Computed values

crystal & symmetry & system & method & remark & result & measured \\
\hline
TiMo$_5$Pt$_2$ & P$\bar{4}$m2 & - & HSE06 & - & density of states within about 0.4 eV of the Fermi level 0.782 states/eV per atom & - \\
Ag$_5$Al$_4$ & I4/mmm & - & EAM (force field) & - & lowest optical phonon at the zone centre (negative if imaginary) 88.25 cm⁻¹ & - \\
Ta$_3$Ag$_2$ & - & slab model of the (110) surface, about 7 Å thick & r2SCAN & - & density of states within about 0.2 eV of the Fermi level 0.649 states/eV per atom & - \\
Ga$_2$SeS & R3m & atomically thin sheet, 4 layers & r2SCAN+D3(BJ) & - & hole mass (harmonic mean over directions) 9.329 m_e & - \\
ZrIrCoZn & F$\bar{4}$3m & Pt substitutional on Ir, 1 in 8 & r2SCAN & doubtful: the cells may be in different spin or electronic states, so their differences needn't come from the stated change & density of states within about 0.4 eV of the Fermi level 0.504 states/eV per atom; net spin moment of the cell 3.339 μB & - \\
Ni$_4$Si & I4/m & (110) surface plane, 15.3 Å film & r2SCAN & - & mean distance to the nearest neighbour 2.380 Å; distance between the film's outermost nuclei 14.22 Å; shortest distance between two atoms 2.324 Å & - \\
MgTl2SiTe4 & I-42m & neutral Te vacancy, 32-atom cell, from the pure elements & PET-OMAD-S (machine-learned potential) & - & formation energy 1.74 eV & - \\
Na$_3$NbS$_2$Se$_2$ & Fmm2 & neutral Se on the Nb site, 32-atom cell, from the pure elements & r2SCAN & - & formation energy 4.68 eV & - \\
D019 WIr$_3$ & - & vanadium substitutional on W, 1 in 6 & r2SCAN & - & density of states within about 0.4 eV of the Fermi level 0.517 states/eV per atom & - \\
K$_2$AgSb & Cmcm & Cd substitutional on Ag, 1 in 8 & r2SCAN+D4 & - & computed widest gap near the Fermi level 1.141 eV; computed gap between filled and empty levels 0.000 eV & - \\
Ca$_2$LaAlN & P4/mmm & neutral Ca vacancy, 30-atom cell & r2SCAN & - & density of states within about 0.4 eV of the Fermi level 0.710 states/eV per atom & - \\
Cu$_2$ZnI$_4$ & I$\bar{4}$2m & (101) surface plane, 15.9 Å film & HSE06 & - & computed band gap 3.29 eV & Cu2ZnI4 (I-42m): band gap 3.1 eV (film, optical absorption) \\
D019 Ti3Sn & P63/mmc & Pt substituting for Sn, 5.56% Pt & HSEsol & doubtful: the average over energy may be far from the value at the Fermi level itself, and can even change the other way & density of states within about 0.4 eV of the Fermi level 0.696 states/eV per atom & - \\
TlCuF3 & I4/mcm & - & SevenNet-l3i5 (machine-learned potential) & - & bulk modulus 36 GPa & - \\
InGaAlSb$_3$ & Cm & neutral Sb vacancy (next to 1 Al, 1 Ga and 2 In), 36-atom cell, from the pure elements & LDA & doubtful: it includes the strain energy of another functional's geometry & formation energy 2.67 eV & - \\
LaFeAl$_4$ & Pmma & (001) surface plane, 13.8 Å film & AM05 & - & computed band gap 0.00 eV & - \\
BaGa$_3$Al & I4mm & (100) surface plane, 13.6 Å film & r2SCAN+SOC & doubtful & density of states within about 0.2 eV of the Fermi level 0.426 states/eV per atom & - \\
Mg$_4$ZnSn$_3$ & P4/mmm & - & r2SCAN & - & volume 22.0 Å³/atom & - \\
SrPdBi2O6 & R3 & Sb substituting for Bi (site 2 of 2), 1 in 8 & GW (G0W0@r2SCAN) & doubtful: the cells may differ in a second way, such as a distortion that only some of them made, so their differences needn't come from the stated change & computed widest gap near the Fermi level 1.849 eV; computed gap between filled and empty levels 1.849 eV & - \\
zinc-blende BePo & F-43m & (110) surface, 8.2 Å film & r2SCAN & - & ionization energy 5.01 eV & - \\
Pd$_4$As & P$\bar{4}$2$_1$c & (001) surface plane, 11.3 Å film & PBEsol & - & work function 4.82 eV & - \\
GeSSe & P2$_1$/c & atomically thin sheet, 1 layer & r2SCAN+rVV10 & - & electron affinity 3.65 eV & - \\
RhCoNiAl$_3$ & P3m1 & In substitutional on Al (next to 6 Al, 3 Co, 2 Ni and 3 Rh), 11.1% In & PBEsol+DMFT & - & largest lasting moment of a d shell in the paramagnet 0.401 μB; largest instantaneous moment of a d shell 1.371 μB & - \\
Sc$_4$Si$_2$TeSe & P2/m & - & r2SCAN+SOC & doubtful: it includes the strain energy of another functional's geometry & energy of mixing from Sc2SiTe and Sc2SiSe in the R-3m structure 17.10 meV/atom & - \\
HgGeF$_6$ & R$\bar{3}$ & Cl substitutional on F, 1 in 24 & r2SCANh & - & computed widest gap near the Fermi level 3.792 eV; computed gap between filled and empty levels 3.792 eV & - \\
Pd$_2$NiTe$_4$ & C2/m & (110) surface plane, 7.6 Å film & PET-OMat-S (machine-learned potential) & - & surface energy 0.38 J/m2 & - \\
Bi$_2$Sb$_4$Se$_3$Te$_6$ & Cm & - & r2SCAN+D3(BJ) & - & formation energy -0.24 eV/atom & - \\
Hf$_2$PtS$_2$Te$_2$Se$_2$ & Cm & - & r2SCAN+D3(BJ) & - & mean distance from Se to its 3 nearest neighbours 2.591 Å; mean distance from Te to its 3 nearest neighbours 2.852 Å & - \\
Mo$_3$S$_5$Te & - & neutral Mo vacancy (next to 5 S and 1 Te) in a sheet, 27-atom cell, from the pure elements & PBEsol & - & formation energy 6.46 eV & - \\
MgZnTe2 & Pna21 & (010) surface, 8.9 Å film & HSE06 & - & electron affinity 2.93 eV & - \\
KInCl$_3$ & R3 & Ga substitutional on In (site 1 of 2), 1 in 8 & r2SCAN & - & substitution energy 0.43 eV & - \\
Y$_4$CoAg & C2/c & (010) surface plane, 12.1 Å film & HISS & doubtful: it includes the strain energy of another functional's geometry & surface energy 0.84 J/m2 & - \\